At the r²SCAN level, Hf2NbTa2C5 in Imm2 shows an atomic volume of 11.6 Å³/atom.
According to MACE-MPA-0 (machine-learned potential), In4Ga3AlN8 in Pm has an atomic volume of 13.6 Å³/atom.
According to GFN1-xTB (tight binding), SnGe3 in R3m has an atomic volume of 26.2 Å³/atom.
At the LDA level, cubic zinc sulfide (+1% (111) biaxial strain) shows an atomic volume of 19.0 Å³/atom. In experiments on unstrained ZnS (F-43m), the volume is 20.51 Å³/atom (diffraction).
According to revPBE, Sn2SSe in Pmm2 has an atomic volume of 27.7 Å³/atom.
According to GGA-PBEsol, cesium lead chloride (CsPbCl3) in R3m (+0.5% (0001) biaxial strain) has an atomic volume of 35.5 Å³/atom. As measured, unstrained CsPbCl3 (Pm-3m) has a volume of 35.22 Å³/atom (diffraction).
At the rev-vdW-DF2 level, SnSiO4 in Cmmm (-0.75% (001) biaxial strain) shows an atomic volume of 10.2 Å³/atom.
According to PET-MAD-S 1.6 (machine-learned potential), Cu2InGaSe4 in I-4 has an atomic volume of 23.2 Å³/atom.
At the vdW-DF-C09 level, beta-silicon nitride in P6_3/m (initial structure: P63) shows an atomic volume of 10.6 Å³/atom. Measurements on Si3N4 (P63/m) find a volume of 10.39 Å³/atom (150 K, diffraction).
According to GGA-PBE, In2BAsSb2 in P3m1 has an atomic volume of 28.0 Å³/atom.
According to rev-vdW-DF2, boron phosphide (BP) in P6_3/mmc has an atomic volume of 16.0 Å³/atom. Experiment gives BP (F-43m) a volume of 11.77 Å³/atom (diffraction).
At the LDA level, AuGaSeTe in P-3m1 shows an atomic volume of 24.1 Å³/atom.